Simulation summary

Calculations on an O self-interstitial ($\mathrm{O_{i}}$) in monoclinic zirconia (P2$_{1}$/c) (charge -2, atom: O with 3 Zr at 2.09 to 2.20 Å and 5 O at 2.36 to 2.62 Å, part of the defect) with r²SCAN ΔSCF (remark: such values missed their lab check) yield a core-level O 1s binding-energy shift (relative to the mean over O's sites in the perfect crystal) of -1.33 eV, an initial-state part of the O 1s shift (relative to the mean over O's sites in the perfect crystal) of -1.15 eV and a final-state (screening) part of the O 1s shift (relative to the mean over O's sites in the perfect crystal) of -0.18 eV.

With PBEsol on r²SCAN+rVV10 geometries, we obtain for a vacancy on the O sublattice at the 180° ferroelectric domain wall on (010) in polar orthorhombic (Pca2₁) Hf$_{0.5}$Zr$_{0.5}$O$_{2}$ (with the tetragonal pattern reversed and the polar layers in register, which is locally Pbca, cations ordered in planes that alternate along c, charge +2, defect at (0.25, 0.75, 0.25) of the non-polar parent's cell, 3-fold O site, one defect per 53 Å² of wall) (remark: not checked against measurements; uncorrected for its images' field, which can attract the wall) a binding energy to the wall (positive if they attract) of -0.002 eV and a size of its energy difference between the two domains of 0.001 eV.

Calculations on a Zn atom (bonded to 4 O at 1.91 to 2.12 Å) in amorphous Ga-Zn oxide (Ga:Zn = 2:1) (defect-free, quenched sample 1) with LAK on r²SCAN geometries (remark: such values missed their lab check; a learned potential made the glass) yield a quadrupole coupling C_Q of ⁶⁷Zn of 24.7 MHz.

With binary-encounter-Bethe (BEB) theory on Hartree-Fock orbitals with an ωB97M-V threshold, we obtain for gaseous MoI5 (name: molybdenum pentaiodide) (remark: not checked against measurements; Hartree-Fock's electronic state may differ from DFT's) a peak total electron-impact ionization cross section of 29.5 Å² and an electron energy at the peak of the ionization cross section of 56 eV.

Calculations on In on Si's site at the stacking fault (4,1) on (0001) in SiC (P63mc) (4H polytype, Zhdanov numbers counted towards the Si face, charge -1, relative to its hexagonal site in the bulk on the polar fault's lower-energy side) with r²SCAN (VASP) (remark: not checked against measurements; uncertain by about 0.005 eV from the potential step across the fault) yield a site energy (0.3 Å from the fault's middle towards the cation face, in cubic stacking) of 0.027 eV, a site energy (2.2 Å from the fault's middle towards the anion face, in cubic stacking) of 0.097 eV, a site energy (2.8 Å from the fault's middle towards the cation face, in hexagonal stacking) of -0.069 eV, a site energy (4.7 Å from the fault's middle towards the anion face, in cubic stacking) of 0.114 eV and a site energy (9.8 Å from the fault's middle towards the anion face, in cubic stacking) of 0.106 eV.

With transition-state theory on ωB97M-V//r²SCAN+rVV10, we obtain for bis(cyclopentadienyl)dimethylhafnium adsorbed on a-TiO$_{2}$ with an OH site density of 4.1 sites/nm² (1.46 nm² cell, gas at 10 Pa) (remark: not checked against measurements; one patch of a glass that a learned potential made) a log10 of the equilibrium fractional coverage by the intact molecule, ignoring reactions (250 °C) of -3.5.

Calculations on aqueous-phase scission of the silicon–oxygen bond in SiF$_{3}$-OSi(OH)$_{3}$ (a molecular model for SiO$_{2}$) by NH$_{3}$ (3 further explicit waters, etchant at 1 mol/L, associative path) with ωB97M-V/SMD//B3LYP-D4 (remark: this method missed its lab check; in ωB97M-V/SMD it lies below a neighboring minimum, so is no barrier from that side) yield a Gibbs energy of the third transition state relative to the separated reactants (2 H transfers, 25 °C) of 8.9 kJ/mol and a Gibbs energy of the fourth transition state relative to the separated reactants (H transfer, 25 °C) of 6.3 kJ/mol.

With RPBE//rev-vdW-DF2, we obtain for the (1 1 0) facet of IrSi (iridium monosilicide) (Pnma) (outer planes as cut: Ir2/Si/Si/Ir2 at depths of 0.0/0.5/0.9/1.4 Å, axes: 5.6 × 3.3 × 6.3 Å) (remark: not checked against measurements) a work function of 4.67 eV. Experiment gives IrSi (Pnma) a work function of 5.08 eV (photoemission in UHV).

With rev-vdW-DF2//r²SCAN+rVV10, we obtain for the reaction MoO2Br2 → MoO2Br* + Br* on amorphous Ta2O5 with 4.7 OH per nm² (1.27 nm² cell) (remark: r2SCAN+rVV10 missed its lab check on barriers; a higher saddle may lie on the way; one patch of a glass that a learned potential made; other bonds change too; the saddle may be that of another motion; the slab has a lower form) a transition-state energy (relative to the separated reactants) of -1.23 eV.

With transition-state theory on ωB97M-V//r²SCAN+rVV10, we obtain for methoxo(methyl)bis(methylcyclopentadienyl)hafnium adsorbed on a full inhibitor layer of (dimethylamino)trimethylsilane (bound by SiMe3(NMe2) + H* → SiC3H9* + C2H7N; 2.8 per nm²), less one molecule per cell, on a-SiO$_{2}$ with an OH site density of 4.1 sites/nm² (1.45 nm² cell, gas at 10 Pa) (remark: not checked against measurements; one patch of a glass that a learned potential made; the slab has a lower form; with estimated vibrations) a log10 of the equilibrium fractional coverage by the intact molecule, ignoring reactions (250 °C) of -4.9.

With a collision-limit estimate on ωB97M(2)//PBE0-D3(BJ), we obtain for the gas-phase reaction LuMe3 → LuMe2 + Me (remark: not checked against measurements) a log10 of an upper bound on the high-pressure rate constant in s⁻¹ (200 °C) of -12.3, a log10 of an upper bound on the high-pressure rate constant in s⁻¹ (300 °C) of -7.1 and a log10 of an upper bound on the high-pressure rate constant in s⁻¹ (400 °C) of -3.4.

With HSE06, we obtain for substitutional Co on the Al site ($\mathrm{Co_{Al}}$) in wurtzite aluminum nitride (charge -1, 3 unpaired electrons) an on-site force constant of Co (softest direction) of 12.2 eV/Å², an on-site force constant of Co (intermediate direction) of 13.7 eV/Å² and an on-site force constant of Co (stiffest direction) of 13.7 eV/Å².

With r²SCAN+rVV10 on r²SCAN geometries, we obtain for an extra Au atom in hydrogenated amorphous silicon, with 10% H (charge 0, mean over cells) (remark: not checked against measurements; a learned potential made the glass; charge or spin leaves the guest in some cells; a saddle is unconfirmed; a lower path may be missing) a barrier to migrate 10 Å from its lowest site of 1.77 eV.

Calculations on ZnCl* dissociation to Zn* and Cl* on the Cu(111) surface with RPBE//rev-vdW-DF2 (remark: this method puts whole depositions too far uphill) yield a reaction energy (each species adsorbed separately) of 0.60 eV.

Calculations on a C atom (bonded to 3 H, N and Hf) of intact adsorbed Hf(NEtMe)4 on hydroxylated m-HfO$_{2}$($\bar{1}$11) slab with 2.3 singly coordinated and 2.3 bridge-bonded OH groups per nm² of surface (coverage 0.76 per nm²) with HSE06 ΔSCF on r²SCAN+rVV10 geometries (remark: its lab check passed, but had no case like this) yield a core-level C 1s binding energy (from the vacuum level of the adsorbate-free surface, calibrated to one measured line) of 290.02 eV.

With r2SCAN, we obtain for an excess K atom dissolved in OSG (SiCOH) with 1 methyl : 3 Si (charge +1, mean over cells) (remark: not checked against measurements; the glass is a bond-switching model) a barrier to migrate 10 Å from its lowest site of 0.52 eV.

Calculations on gaseous Ni(CH2CHCH2)2 with ωB97X-D3(BJ) yield a dipole moment of 0.00 D.

Calculations on W on Sc's site in Al3Sc (Pm-3m) with r2SCAN (remark: not checked against measurements) yield a solution energy (against bulk W and bulk Sc) of 2.33 eV.

With PBE0-D3(BJ)//ωB97X-D3(BJ), we obtain for dissociative electron attachment to gas-phase CoCl(CO)$_{2}$ yielding Cl⁻ and Co(CO)$_{2}$ (remark: not checked against measurements; the double hybrid and the other functionals disagree) a thermochemical threshold energy at 0 K of 0.39 eV.

Calculations on the first transition state in the aqueous cleavage of the Ge-O bond of Ge(OH)3-OSiH3 (a cluster model of SiGe's oxide) by water (3 further explicit waters, in pure water, associative path; at this point: Ge-O forms) with B3LYP-D4/C-PCM yield a Ge-O distance (bond to the leaving group) of 1.770 Å, a magnitude of the imaginary frequency of 39 cm-1, a Ge-O distance (forming bond) of 2.746 Å and an angle between the forming bond and the bond to the leaving group of 176 degrees.

With RPA@PBEsol//r²SCAN+rVV10, we obtain for SiH$_{2}$Cl$_{2}$ adsorbed on the clean, buckled-dimer Si(100)-p(2×2) surface (coverage 0.85 per nm², intact) (remark: not checked against measurements; at best metastable, as a reacted form is lower in r2SCAN+rVV10) an adsorption energy (negative if bound) of -0.32 eV.

With r²SCAN+rVV10, we obtain for tetrakis(dimethylamido)hafnium adsorbed on a full inhibitor layer of 1-hexyne (bound by BuCCH → C6H9* + ½ H2; 5.4 per nm²), less one molecule per cell, on bare W(110) (1.48 nm² cell) a shortest distance from the molecule's Hf to an inhibitor's H of 3.33 Å, a height of the precursor's Hf above the undisturbed layer's top heavy atom of 3.3 Å and a net Bader charge of the adsorbed molecule of 0.02 e.

With r2SCAN, we obtain for an O atom (neighbours Ga at 1.82 Å (which has 3 O), Ga at 1.84 Å (4 O), In at 2.27 Å (5 O); 3.22 Å from the defect) at an O vacancy (charge +1; the missing O was bonded to 1 In, 2 Ga and 1 Zn; nearest metals Ga at 1.9 Å, Ga at 2.1 Å, In at 2.3 Å, Zn at 2.5 Å and Ga at 2.9 Å) in amorphous InGaZnO4 of low density (4.75 g/cm³) (remark: a learned potential made the glass; this form is never the stable one in HSE06) a net s spin on the atom (in its PAW sphere) of 0.007 electrons and a net p spin on the atom (in its PAW sphere) of 0.054 electrons.

With HSE06 (relaxed in HSE06), we obtain for chlorine substituting for oxygen in amorphous indium gallium zinc oxide (In:Ga:Zn = 1:3:6) (at an O site originally bonded to Ga at 1.85 Å, Zn at 1.96 Å, Zn at 2.05 Å, In at 2.63 Å) (remark: a learned potential made the glass; not checked against measurements; one site in one model) a reaction energy of filling the O vacancy (negative if favourable) (from ½Cl2, charge 0 when empty and +1 when filled, Fermi level at the conduction band minimum) of -1.75 eV and a reaction energy of filling the O vacancy (negative if favourable) (from ½Cl2, charge +2 when empty and +1 when filled, Fermi level at the conduction band minimum) of -1.78 eV.

Calculations on K on a lattice site ($\mathrm{K_{C}}$) in diamond (carbon) with r2SCAN (remark: this charge state isn't settled) yield a Bader charge of the K atom (defect charge +2) of 0.68 e.

With r²SCAN + SOC, we obtain for Pt$_{2}$ScSn (Fm$\bar{3}$m) (r2SCAN structure) (remark: the lattice has imaginary phonons at 295 K in one or more functionals) a mean Fermi velocity of 6.81 ×10⁵ m/s.

With rev-vdW-DF2, we obtain for W_4 on β-Si$_{3}$N$_{4}$(10$\bar{1}$0) (4.5 NH$_{2}$ nm⁻² and 4.5 NH nm⁻²) (lowest form found, unreacted with the surface) (remark: the same calculation in r2SCAN+rVV10 missed its lab check; rests on an intact structure that is metastable against reacting with the surface) an energy per atom relative to the bulk metal of 3.68 eV, a binding energy per atom against free atoms (positive if bound) of 5.05 eV and an energy to split into adsorbed clusters of 2 and 2 atoms of 5.19 eV.

With rev-vdW-DF2, we obtain for HCHO* → CH$_{2}$* + O* on Ru(0001) (remark: not checked against measurements) a reaction energy (each species adsorbed separately) of -1.17 eV.

With PBE0-D3(BJ)//ωB97X-D3(BJ), we obtain for the product complex for the gas-phase ligand-exchange reaction TiBr$_{4}$ + Zn(C$_{2}$H$_{5}$)$_{2}$ → Ti(C$_{2}$H$_{5}$)Br$_{3}$ + Zn(C$_{2}$H$_{5}$)Br (singlet) (remark: not checked against measurements) an enthalpy at 298 K relative to the separated reactants of -75.6 kJ/mol.

Calculations on gaseous AlCl2(hfac) (name: dichloro(hexafluoroacetylacetonato)aluminium) with PBE0-D3(BJ)//ωB97X-D3(BJ) (remark: not checked against measurements) yield a vertical ionization energy of 10.58 eV, an adiabatic ionization energy of 10.34 eV, a vertical electron affinity of 2.38 eV, an adiabatic electron affinity of 2.94 eV and an anion vertical detachment energy of 3.45 eV.

With HSE06 ΔSCF on r²SCAN geometries, we obtain for an In atom (with a share of the trapped electrons; neighbours O at 2.10, 2.14, 2.16 and 2.47 Å; nearest metal Ga at 2.65 Å; 2.58 Å from the defect) at interstitial H (charge -1; as a hydroxyl; nearest metals Zn at 2.3 Å, In at 2.5 Å, Zn at 2.5 Å, In at 2.6 Å and Ga at 2.7 Å) in amorphous In-Ga-Zn oxide (In:Ga:Zn = 2:1:2) (remark: not checked against measurements; a learned potential made the glass; it may ionize in a larger cell; metals trap two of the electrons, and in HSE06 such forms are almost never as stable as charge +1; includes a lasting rearrangement of the glass; without the cell's charged background, about 0.2 eV higher per unit of positive charge) a core-level In 3d binding-energy shift (relative to its element's mean in the defect-free film) of -1.01 eV.

With PBE0-D3(BJ)//ωB97X-D3(BJ), we obtain for the gas-phase dissociative electron attachment e⁻ + C2H3F → CH2=CF + H⁻ (parent molecule: fluoroethylene) (remark: not checked against measurements) a thermochemical threshold energy at 0 K of 4.03 eV.